When a neutral S vacancy in galena (PbS) (Fm-3m) (32-atom cell, Pb-rich) is calculated with PET-MAD-S 1.6 (machine-learned potential), the formation energy E_f is 1.5 eV. When the (11-20) InAl2NP2 surface (P3m1) (d_slab = 7.5 Å) is calculated with HSEsol, the CBM depth below vacuum is 3.9 eV. We ran MACE-MPA-0+D3(BJ) (machine-learned potential) on a neutral missing In atom in YInO3 (R32) (30-atom supercell, referenced to the pure elements) and found that its formation energy E_f is 8.1 eV. We ran DFT (LDA) on zinc blende InSb (F-43m) (remark: doubtful) and found that its maximum zone-centre vibrational frequency of the computational cell is 178.2 cm-1. When a neutral O interstitial defect in Hf2TiC3 (P-3m1) (calculated in a cell of 24 atoms) is calculated with r2SCAN+rVV10, the DOS near E_F (about ±0.4 eV) is 0.135 states/eV per atom. We ran rSCAN on the (100) In2AlSb3 surface (I-4m2) (d_slab = 4.5 Å) and found that its CBM depth below vacuum is 3.8 eV. We ran PBEsol+D3(BJ) on a neutral missing P atom (site 3 of 8) in In3GaP4 (P3m1) (calculated in a cell of 48 atoms) (remark: doubtful: the moment doesn't fit the electron count, so bands are partly filled on this k-mesh) and found that its calculated energy separation between the highest filled and lowest empty states is 0.000 eV. We ran DFT-PBEsol on B1 CsBr and found that its VRH shear modulus G is 5.71 GPa, its E_Hill is 14.88 GPa, its elastic constant C11 is 30.03 GPa, its elastic constant C12 is 3.86 GPa, its elastic constant C44 is 3.02 GPa and its Poisson's ratio from the Hill-averaged bulk and shear moduli is 0.303. Experimentally, CsBr (Pm-3m) has a shear modulus of 8.6 GPa and a Young's modulus of 22 GPa. Experimentally, CsBr (cubic, Pm-3m) has a Poisson's ratio of 0.26 (polycrystal, 293 K). When neutral Te on the W site in WMoTe4 (P-6m2) (calculated in a cell of 24 atoms) is calculated with PBE+D3(BJ), the mean outward displacement of first-shell atoms from the defect site is 0.247 Å and the largest atomic shift in the host crystal is 0.572 Å. When a two-dimensional structure of AgSO3F (C2/m) (number of layers: 2) is calculated with PBE+D3(BJ), the ionization energy is 6.8 eV. When MgZn5O6 (P31m) is calculated with PBE+D3 (remark: doubtful: it includes the strain energy of another functional's geometry), the formation enthalpy is -1.6 eV per atom. When a substitutional Ge impurity at the Si site in tetragonal WSi2 (I4/mmm) (1 in every 18 substituted) is calculated with DFT-PBE, the DOS near E_F (about ±0.4 eV) is 0.145 states/eV per atom. When InGaS2 (P6_3mc) is calculated with optB88-vdW, the harmonic average of the effective mass of holes over crystal directions is 0.288 m_0. We ran DFT-PBEsol on the (10-10) CrF3 surface (R-3c) (d_slab = 4.3 Å) and found that its maximum site-projected spin moment is 2.355 Bohr magnetons. When a (0001)-oriented slab of Rh2S3 (about 8 Å thick, with aluminum in place of the outermost rhodium) is calculated with DFT-PBE, the CBM depth below vacuum is 5.2 eV. We ran DFT (r2SCAN) on TaWMo2P4 (Amm2) and found that its unit-cell edge length a is 3.247 Å, its b lattice parameter is 6.434 Å and its length of lattice vector c is 11.32 Å. When the (100) surface of La2GaAlO6 (I4/m) (5.4 Å film) is calculated with revPBE+D3(BJ), the CBM depth below vacuum is 2.2 eV. When a two-dimensional structure of As2Se3 (P2_1/c) (number of layers: 2) is calculated with PBE+D3(BJ), the harmonic average of the effective mass of holes over crystal directions is 0.358 m_0. We ran PET-OMAD-S (machine-learned potential) on a substitutional Ga impurity at the Cd site in antiperovskite Ni3CdC (Pm-3m) (1 in every 8 substituted) and found that its energy of substitution is -0.7 eV. When InGa3Sb4 (Pmm2) is calculated with DFT-PBE (remark: doubtful), the VRH shear modulus G is 23.49 GPa, the E_Hill is 59.51 GPa, the Poisson's ratio from the Hill-averaged bulk and shear moduli is 0.267, the empirically estimated Vickers hardness is 3.548 GPa, the v_L (polycrystal) is 3.721 km s⁻¹ and the polycrystalline shear wave velocity is 2.099 km s⁻¹. When Ge3Sn4Si (Cm) is calculated with GFN1-xTB (tight binding), the mixing enthalpy with respect to Cm Ge3Si5 and Cm Ge3Sn5 is 4.485 meV atom⁻¹. We ran DFT-PBE on Si4GeCSn2 (Cm) (remark: doubtful: it includes the strain energy of another functional's geometry) and found that its formation enthalpy is 0.3 eV per atom. When a neutral missing P atom (site 3 of 3) in Ga2BP3 (Cc) (36-atom supercell, referenced to the pure elements) is calculated with DFT (r2SCAN) (remark: doubtful: it includes the strain energy of another functional's geometry), the formation energy E_f is 3.8 eV. When a substitutional S impurity at the I site in CsCl-type RbI (1 in every 16 substituted) is calculated with DFT-PBEsol, the cell spin magnetic moment is 1 Bohr magnetons and the maximum site-projected spin moment is 0.794 Bohr magnetons. When a two-dimensional structure of InGaSe2 (P3m1) (1 layer thick) is calculated with PBE+D3(BJ), the mean nearest-neighbour (NN) spacing is 2.572 Å, the thickness d from the bottommost to the topmost atom is 5.126 Å and the unit-cell edge length a is 3.892 Å. When the (11-20) TiNbAlC surface (P-3m1) (d_slab = 7.7 Å) is calculated with DFT (r2SCAN), the DOS near E_F (about ±0.2 eV) is 0.599 states/eV per atom. When a substitutional Si impurity at the As site in proustite Ag3AsS3 (1 in every 4 substituted) is calculated with DFT-PBEsol, the cell spin magnetic moment is 0.919 Bohr magnetons and the maximum site-projected spin moment is 0.114 Bohr magnetons. When β-PbO (Pbcm) is calculated with rev-vdW-DF2, the volume per atom is 21 Å³/atom. When it is measured, the volume is 19.08 Å³/atom (diffraction). When a neutral Ge-on-Sb antisite in Ge2SbGaTe5 (P3m1) (36-atom cell, from the pure elements) is calculated with DFT (LDA) (remark: doubtful: it includes the strain energy of another functional's geometry), the formation energy E_f is 0.2 eV. When the (010) SiO2 surface (Pna2_1) (d_slab = 14.3 Å) is calculated with DFT-PBEsol, the ionization energy is 8.1 eV. Experimentally, SiO2 (amorphous) has an ionisation energy of 9.4 eV. When Mg substituting for Zn (site 1 of 5) in Cd3Zn5S8 (P3m1) (1 in 15) is calculated with DFT-PBE, the calculated largest gap near E_F is 1.401 eV and the calculated energy separation between the highest filled and lowest empty states is 1.401 eV. We ran RPBE on a neutral missing Sn atom in SnGe5 (P3m1) (supercell size: 24 atoms, chemical potential limit: Ge-rich) (remark: doubtful: it includes the strain energy of another functional's geometry) and found that its formation energy E_f is 1.6 eV.